{"formula": "NaCaCO3F", "sg": "P-6m2", "xc": "GW (G0W0@r2SCAN)", "computed Eg [eV]": 6.89}
{"formula": "Ta₂TiC₃", "sg": "P4/nmm", "xc": "HSE", "computed Eg [eV]": 0.00}
{"formula": "Ba₂GeTe₅", "sg": "Cm", "xc": "optB88-vdW", "computed Eg [eV]": 0.00}
{"formula": "Ti3Fe2Zn", "sg": "P4/mmm", "case": "at 2.5 GPa", "xc": "HSE", "computed Eg [eV]": 0.00}
{"formula": "Hf₂Ti₂CN₃", "sg": "P3̄m1", "case": "keeping the Hf₂Zr₂CN₃ lattice", "xc": "HSE", "computed Eg [eV]": 0.00}
{"formula": "AgGaSSe", "sg": "I2₁2₁2₁", "xc": "r²SCAN", "computed Eg [eV]": 1.25, "experimental value": "AgGaSSe (alloy, I-42d): band gap = 2.33 eV (nanostructure, UV-vis absorption edge extrapolation)"}
{"formula": "MnZn₃Te₄", "sg": "P4̄2m", "case": "+1.6% equibiaxial strain in (110)", "xc": "vdW-DF2", "computed Eg [eV]": 0.82}
{"formula": "GdCuOSe", "sg": "P4/nmm", "xc": "HSE", "computed Eg [eV]": 2.32}
{"formula": "Co₃PtN", "sg": "Pm3̄m", "case": "+1% equibiaxial strain in (001)", "xc": "HSE", "computed Eg [eV]": 0.00}
{"formula": "BeZn3Se4", "sg": "I-42m", "xc": "DD-r2SCANH+SOC", "computed Eg [eV]": 3.31}
{"formula": "zircon-type YVO₄", "case": "-1.5% equibiaxial strain in (001)", "xc": "HSE", "computed Eg [eV]": 4.48, "experimental value": "unstrained YVO4 (I41/amd): band gap = 3.78 eV (optical absorption)"}
{"formula": "In₂AlAs₂Sb", "sg": "I4̄m2", "case": "pressurized to 4.5 GPa", "xc": "WC", "computed Eg [eV]": 0.28}
{"formula": "RhNi₂Co₃", "sg": "P4/mmm", "xc": "WC", "computed Eg [eV]": 0.00}
{"formula": "AuRh", "sg": "P6̄m2", "case": "keeping the IrRh lattice", "xc": "HISS", "computed Eg [eV]": 0.00}
{"formula": "CuSnF₆", "sg": "P1̄", "case": "-1.5% axial strain in the [010] direction", "xc": "GGA-PBEsol", "computed Eg [eV]": 0.15}
{"formula": "Ag₂HgO₄", "sg": "I4₁/a", "xc": "HISS", "computed Eg [eV]": 2.44}
{"formula": "BaZnIn₃", "sg": "I4mm", "xc": "HISS", "computed Eg [eV]": 0.00}
{"formula": "antiperovskite Fe₃PtN", "xc": "r2SCAN+SOC", "computed Eg [eV]": 0.00}
{"formula": "Nb₄Si₃GeSe₄", "sg": "I4̄2m", "xc": "r2SCAN+rVV10", "computed Eg [eV]": 0.00}
{"formula": "VMo5Ge2", "sg": "P-4m2", "xc": "GGA-PBEsol", "computed Eg [eV]": 0.00}
{"formula": "Cd₂HgSe₂Te", "sg": "Cm", "xc": "SG4", "computed Eg [eV]": 0.00}
{"formula": "Cs₄Zn₄As₃P", "sg": "Imm2", "xc": "DD-r2SCANH+SOC", "computed Eg [eV]": 1.24}
{"formula": "Ba₃MgZn₂Cu₆", "sg": "C2/m", "xc": "HSE", "computed Eg [eV]": 0.00}
{"formula": "ordered Zr₀.₂₅Ti₀.₇₅S₂", "sg": "R3̄m", "xc": "GGA-PBEsol", "computed Eg [eV]": 0.00}